Calculated properties

Crystal; Space group; System; Method; Remark; Result; experiment
triclinic Ca2NiTe4O10Cl2; P-1; neutral Cl_i, 38-atom cell; hybrid DFT (HSE06); doubtful; calculated widest gap in the density of states around EF 1.629 eV; -
monoclinic LiTl2SbCl6; C2/m; -; DD-RSH-CAM; -; "calculated widest gap in the density of states around EF 4.716 eV; calculated energy gap between occupied and unoccupied states 4.716 eV"; -
AgNCO; P21/m; -; hybrid DFT (HSE06); -; "calculated widest gap in the density of states around EF 4.473 eV; calculated energy gap between occupied and unoccupied states 4.473 eV"; -
scheelite scandium orthovanadate; -; -; hybrid DFT (HSE06); -; "calculated widest gap in the density of states around EF 4.113 eV; calculated energy gap between occupied and unoccupied states 4.113 eV"; ScVO4 (I41/amd): optical gap = 3.49 eV (77 K, lowest band of the luminescence excitation spectrum)
TeSe2; -; nanosheet; PBEsol+D3; -; "calculated widest gap in the density of states around EF 0.491 eV; calculated energy gap between occupied and unoccupied states 0.491 eV"; -
orthorhombic CaCu2O4; Pmna; S_O (site 1 of 2), 12.5% S; DFT-LDA; -; "calculated widest gap in the density of states around EF 0.634 eV; calculated energy gap between occupied and unoccupied states 0.634 eV"; -
orthorhombic Al6As5Sb; C222; -; hybrid DFT (HSE06); -; "calculated widest gap in the density of states around EF 1.836 eV; calculated energy gap between occupied and unoccupied states 1.836 eV"; -
thortveitite (Sc2Si2O7); C2/m; Pb substituting for Sc, 16.7% Pb; DD-RSH-CAM; -; "calculated widest gap in the density of states around EF 4.159 eV; calculated energy gap between occupied and unoccupied states 2.601 eV; total magnetic moment per cell 1 Bohr magnetons; max. atomic spin moment ms 0.347 Bohr magnetons"; -
trigonal GaAl3AsSb3; P3m1; neutral Sb_As, 32-atom cell; B1WC; -; "calculated widest gap in the density of states around EF 0.513 eV; calculated energy gap between occupied and unoccupied states 0.513 eV"; -
monoclinic tribarium tungstate (Ba3WO6); C2/m; Sr_Ba (5-fold site), 1 in 12; DFT (r2SCAN); -; "calculated widest gap in the density of states around EF 3.085 eV; calculated energy gap between occupied and unoccupied states 3.085 eV"; -
monoclinic Ba3Sn2O7; P2/m; -; hybrid DFT (HSE06); -; "calculated widest gap in the density of states around EF 3.473 eV; calculated energy gap between occupied and unoccupied states 3.473 eV"; -
alpha-silver aluminium oxide; -; Te_Ag, 25% Te; hybrid DFT (HSE06); -; "calculated widest gap in the density of states around EF 2.006 eV; calculated energy gap between occupied and unoccupied states 0.000 eV"; undoped AgAlO2 (3-layer polytype, R-3m): band gap = 3.2 eV (powder, diffuse reflectance)